According to DFT (r2SCAN), Rb2Sr(O2)2 (Ibam) has a theoretical minimum vertical gap between the valence and conduction bands of 2.61 eV.

At the DFT (PBE) level, LiCrBO4 (I-4) shows a theoretical minimum vertical gap between the valence and conduction bands of 1.40 eV.

According to hybrid DFT (HSE06), RbAu(SO4)2 (P-1) has a theoretical minimum vertical gap between the valence and conduction bands of 3.81 eV and a density ρ of 4.13 g/cm^3.

According to DFT (PBE), monoclinic Li2ZrO3 has a theoretical minimum vertical gap between the valence and conduction bands of 3.94 eV. Experimentally, it has a smallest direct gap of 5.5 eV (powder, UV-vis diffuse reflectance).

According to hybrid DFT (HSE06), Na2CrMoS4 (P2/c) has a theoretical minimum vertical gap between the valence and conduction bands of 2.03 eV.

According to DFT (PBE), monoclinic Ga2S3 (Cc) has a theoretical minimum vertical gap between the valence and conduction bands of 1.68 eV. In experiments on it, the band gap is 2.8 eV.

According to hybrid DFT (HSE06), Rb4CO2(C2O4)2 (Amm2) has a theoretical minimum vertical gap between the valence and conduction bands of 4.84 eV.

At the hybrid DFT (HSE06) level, LiAcSiO4 (I-4) shows a theoretical minimum vertical gap between the valence and conduction bands of 6.65 eV, a density ρ of 5.86 g/cm^3 and an energy relative to the most stable decomposition products of 12 meV/atom.

According to hybrid DFT (HSE06), CoMnF4 (Cmmm) has a theoretical minimum vertical gap between the valence and conduction bands of 4.79 eV and a density ρ of 4.19 g/cm^3.

At the DFT (r2SCAN) level, MnO2 (P-31m) shows a theoretical minimum vertical gap between the valence and conduction bands of 1.22 eV. As measured, MnO2 (pyrolusite, P42/mnm) has a band gap of 0.25 eV.

At the hybrid DFT (HSE06) level, TlCu3S2 (R-3m) shows a theoretical minimum vertical gap between the valence and conduction bands of 1.34 eV, a density ρ of 4.94 g/cm^3 and an energy relative to the most stable decomposition products of -15 meV/atom.

According to hybrid DFT (HSE06), ordered LiBr0.5Cl1.5 (R-3m) has a theoretical minimum vertical gap between the valence and conduction bands of 2.96 eV.

According to HSE06+D3, PtSBr (C2/m) has a theoretical minimum vertical gap between the valence and conduction bands of 2.41 eV, a density ρ of 7.63 g/cm^3 and an energy relative to the most stable decomposition products of 72 meV/atom.

According to hybrid DFT (HSE06), LiSmS2 (R-3m) (remark: 4f levels left out) has a theoretical minimum vertical gap between the valence and conduction bands of 3.54 eV.

At the hybrid DFT (HSE06) level, CsLaS2 (R-3m) shows a theoretical minimum vertical gap between the valence and conduction bands of 3.53 eV.

At the r2SCAN+D3 level, C2HN3Cl4 (P1) shows a theoretical minimum vertical gap between the valence and conduction bands of 3.85 eV.

According to DFT (r2SCAN), GeSi2O6 (I-42d) has a theoretical minimum vertical gap between the valence and conduction bands of 5.87 eV.

At the hybrid DFT (HSE06) level, CsCdP (P63/mmc) shows a theoretical minimum vertical gap between the valence and conduction bands of 1.07 eV.

At the hybrid DFT (HSE06) level, NaInSe2 (P63/mmc) shows a theoretical minimum vertical gap between the valence and conduction bands of 1.92 eV.

According to hybrid DFT (HSE06), HfSnS3 (Pnma) has a theoretical minimum vertical gap between the valence and conduction bands of 1.83 eV.

At the hybrid DFT (HSE06) level, K2MgSiSe4 (I-42m) shows a theoretical minimum vertical gap between the valence and conduction bands of 3.71 eV.

According to r2SCAN+rVV10, Lu3H2Te3F (P-62m) has a theoretical minimum vertical gap between the valence and conduction bands of 2.32 eV.

According to DFT (r2SCAN), kesterite Cu2ZnGeS4 (I-4) has a theoretical minimum vertical gap between the valence and conduction bands of 1.02 eV. In the lab, it shows a band gap of 2.11 eV (10 K, optical transmission).

According to DFT (PBE), MgZnS2 (Pna21) has a theoretical minimum vertical gap between the valence and conduction bands of 2.77 eV.